Simulation summary

## Cd₂MgS₂Te [P3m1, #156]
r2SCAN results
density ρ: 4.414 g/cm^3
mean nearest-neighbor separation: 2.579 Å
a-axis length: 4.263 Å
lattice constant c: 10.54 Å
average of the 4 shortest interatomic distances from the Mg site: 2.606 Å

## ScIrCoGa [F-43m]
MACE-MPA-0 (machine-learned potential) results
softest optical mode frequency at q = 0 (negative if unstable): 159.5 1/cm

## InAl4As4Sb [R3m]
PET-MAD-S 1.6+D3(BJ) (machine-learned potential) results
softest optical mode frequency at q = 0 (negative if unstable): 39.58 1/cm
mean phonon thermal conductivity κ_ph at a temperature of 300 K: 24.33 W/m-K
lattice contribution to the thermal conductivity normal to the c axis at room temperature: 30.18 W/m-K
c-axis κ_lat at room temperature: 12.63 W/m-K
average κ_L at room temperature (isotopically pure): 24.47 W/m-K

## ZrSnTe₄ [I4̄, #82]
PBEsol results
bulk modulus B: 15 GPa

## NbMoSe₂Te₂ [P3m1, #156]
HSE12s results
computed E_g: 0.00 eV

## YTi₃ [Cmcm, #63]
PET-OMat-S (machine-learned potential) results
remark: without LO-TO splitting
ω_max(Γ): 228 1/cm

## Sr₂AlVO₆ [Fm3̄m, #225]
HSE06 results
computed lowest direct bandgap: 2.745 eV

## silver(II) fluoride [P2₁/c, #14], -0.5% biaxial strain in the (001) plane
PBEsol results
computed E_g: 0.00 eV
measured: unstrained AgF2 (alpha-AgF2, Pbca): band gap 2.2 eV (ceramic, spectroscopic ellipsometry)

## Pb4CdSe2Te3 [R3m]
HSE06 results
a-axis length: 4.447 Å
lattice constant c: 54.33 Å
density ρ: 7.933 g/cm^3
mean nearest-neighbor separation: 3.097 Å

## WNi₂Al₃ [P4/mmm, #123]
PET-OMat-S (machine-learned potential) results
remark: without LO-TO splitting
ω_max(Γ): 345 1/cm

## mercury sulfide [P4₂/mnm, #136]
HSE06 results
heat of formation: -0.19 eV per atom
measured: HgS (α (cinnabar), P3121): formation enthalpy -58.2 kJ/mol (298 K)

## IrGaS [Pmn2₁, #31]
GAM results
bulk modulus B: 81 GPa

## Ag₂Cu₂TiSe₄ [I4̄2m, #121]
vdW-DF-C09 results
computed lowest direct bandgap: 1.506 eV

## B₇N₄P₃ [I4̄m2, #119]
PBEsol+D3(BJ) results
remark: doubtful: it includes the strain energy of another functional's geometry
heat of formation: -0.61 eV per atom

## MgCd₂ZnS₄ [R3m, #160]
HSE03 results
mean atomic volume: 23.4 Å³ per atom

## Pb₃CdSSe₃ [R3m, #160]
WC results
computed E_g: 0.46 eV

## InAl4N2As3 [I-4m2]
PET-OMAD-S (machine-learned potential) results
single-crystal elastic constant C44: 47.76 GPa
isotropic Poisson ratio (VRH): 0.316
empirical Vickers hardness estimate: 6.045 GPa
longitudinal acoustic velocity (polycrystalline average): 5.776 km s⁻¹
v_t (polycrystal): 2.996 km s⁻¹
elastic Debye temperature θ_D: 383.1 K

## TaPt₂ [Cmcm, #63], +1.5% uniaxial strain along [100]
MACE-MPA-0 (machine-learned potential) results
elastic strain energy: 3.936 meV/atom
uniaxial tensile stress (negative in compression): 5.091 GPa

## TaPO₅ [P4/nmm, #129]
TASK results
computed E_g: 4.99 eV

## Sr₂Mg₃O₅ [Immm, #71], +1.6% uniaxial strain along [001]
r2SCAN results
remark: without LO-TO splitting
ω_max(Γ): 587 1/cm

## Mg₇Ga [P6̄m2, #187]
PBEsol results
ρ(300 K): 10.6 μΩ cm

## GeSnO₄ [P2₁/c, #14]
r2SCAN results
heat of formation: -1.81 eV per atom

## LuAu₂In₂ [I4/mmm, #139]
HSE06 results
remark: doubtful
mean density of states in a window of roughly ±0.2 eV centred on E_F: 0.354 states/eV per atom

## ScInTe₂ [Cm, #8]
r²SCAN+SOC results
mean density of states in a window of roughly ±0.4 eV centred on E_F: 0.236 states/eV per atom

## YMo₂Al₄ [I4/mmm, #139]
HSE12s results
computed E_g: 0.00 eV

## In₃Ga₃P₄Sb₂ [P3m1, #156], +1.5% shear strain between [11-20] and [1-100]
PET-OMat-S (machine-learned potential) results
remark: without LO-TO splitting
ω_max(Γ): 337 1/cm

## YPt₃Ga₄ [P4/mmm, #123]
r²SCAN-L results
heat of formation: -0.78 eV per atom

## Ga3AsN2 [P3m1]
HSE06 results
mean atomic volume: 14.7 Å³ per atom

## ZrPd₄Pt₄ [Cm, #8]
r²SCAN+SOC results
mean density of states in a window of roughly ±0.4 eV centred on E_F: 0.840 states/eV per atom
E_mix (ref. ZrPt₈ and ZrPd₈, both I4/mmm): -23.62 meV/atom

## InGa₂AlAs₄ [P3m1, #156]
evGW0@r²SCAN results
computed E_g: 1.28 eV

## Y3Ru2Au [P4/mmm]
WC results
mean atomic volume: 20.0 Å³ per atom

## AuIrSe₂ [R3̄m, #166]
PET-OMat-S (machine-learned potential) results
bulk modulus B: 92 GPa